HfNi2Si2 (I4/mmm)
functional: optB88-vdW
density of states within about 0.2 eV of the Fermi energy: 0.518 states/eV per atom

Pd2Tl3 (P-3m1), -2.4% biaxial strain in the (10-10) plane, other dimensions held
functional: r2SCAN meta-GGA
lowest zone-center optical phonon frequency (negative if imaginary): 60.76 1/cm

SrAgBi (I4_1md)
functional: HSE06 hybrid DFT
E_form: -0.63 eV atom⁻¹

CdAlF6 (R-3m), on the lattice of CdTlF6
functional: HSE12s
density of states within about 0.2 eV of the Fermi energy: 1.321 states/eV per atom

ScY2Ga2N5 (R3m), on the lattice of ScIn2Ga2N5
functional: HSE06 hybrid DFT
remark: without LO-TO splitting
highest phonon wavenumber at q = 0 (without LO–TO splitting): 768 1/cm

Na3ZnF6 (R3), on the lattice of Na3HgF6
functional: DFT (PBEsol)
remark: without LO-TO splitting
highest phonon wavenumber at q = 0 (without LO–TO splitting): 397 1/cm

InAl2PAs2 (Cm)
functional: PET-OMat-S (machine-learned potential)
remark: without LO-TO splitting
highest phonon wavenumber at q = 0 (without LO–TO splitting): 402 1/cm

Co4FeNi3 (Im-3m)
functional: r2SCAN meta-GGA
E_form: 0.04 eV atom⁻¹

Ni4Au (C2/m), on the lattice of Pt4Au
functional: DFT (PBEsol)
lowest zone-center optical phonon frequency (negative if imaginary): -52.52 1/cm

MgHfZnGa (Pmmm), +1.5% biaxial strain in the (010) plane
functional: AM05
density of states within about 0.2 eV of the Fermi energy: 0.339 states/eV per atom
average vF: 6.264 10⁵ m/s
E_strained − E_unstrained: 4.134 meV/atom
half-trace of the in-plane stress tensor (compression negative): 2.564 GPa

Ba2CdBi2 (Cmc2_1)
functional: HSE06 hybrid DFT
calculated Eg: 0.46 eV

PdPt7Si4 (I-42m)
functional: PBEsol+DMFT
calculated Eg: 0.00 eV

LiZn2ScO4 (I-42m)
functional: r2SCAN meta-GGA
E_form: -2.34 eV atom⁻¹

BaScAgS2Te (Cmcm)
functional: RS-DDH
calculated Eg: 1.22 eV

LaFCl2 (R3m)
functional: DD-r²SCANH
calculated Eg: 7.53 eV

InGa3P2Sb2 (Pm), -4.5% uniaxial strain along [100]
functional: DFT (PBEsol)
density of states within about 0.2 eV of the Fermi energy: 0.082 states/eV per atom
E_strained − E_unstrained: 19.59 meV/atom
uniaxial stress (+ tensile, − compressive): -5.466 GPa

SrGa2SiN4 (I-42m), on the lattice of CaGa2SiN4
functional: HSE06 hybrid DFT
calculated Eg: 2.81 eV

2H-MoTe2, -1% uniaxial strain along [0001]
functional: r²SCAN+rVV10
lattice parameter a: 3.545 Å
c-axis lattice parameter: 14.03 Å
ρ_calc: 7.637 g/cm^3
⟨dNN⟩: 2.720 Å
smallest first-neighbour distance of tellurium: 2.720 Å
largest Te–ligand distance in the first coordination shell: 2.720 Å
experimental value: unstrained MoTe2 (hexagonal, P63/mmc): density = 7.7 g/cm³ (298 K); unstrained MoTe2 (P63/mmc): a = 3.52, c = 13.91 Å (single crystal, 100 K, single-crystal X-ray diffraction)

Li2InGaO4 (I-4), at 3 GPa
functional: r2SCAN meta-GGA
remark: without LO-TO splitting
highest phonon wavenumber at q = 0 (without LO–TO splitting): 674 1/cm

Mg3Cd2HgS6 (P3m1)
functional: r2SCAN meta-GGA
remark: without LO-TO splitting
highest phonon wavenumber at q = 0 (without LO–TO splitting): 393 1/cm

GaBr2I (P-1), at 8 GPa
functional: r²SCAN+D3(BJ)
remark: without LO-TO splitting
highest phonon wavenumber at q = 0 (without LO–TO splitting): 333 1/cm

ZrTiAgIn (P4mm)
functional: DFT (PBEsol)
E_form: -0.16 eV atom⁻¹

Zr5Hg (P4/mmm), on the lattice of Zr5Zn
functional: HSE06 hybrid DFT
lowest zone-center optical phonon frequency (negative if imaginary): 65.45 1/cm

LiCd2GaTe4 (I-42m), at 1.5 GPa
functional: r2SCAN meta-GGA
volume change: -3.937 %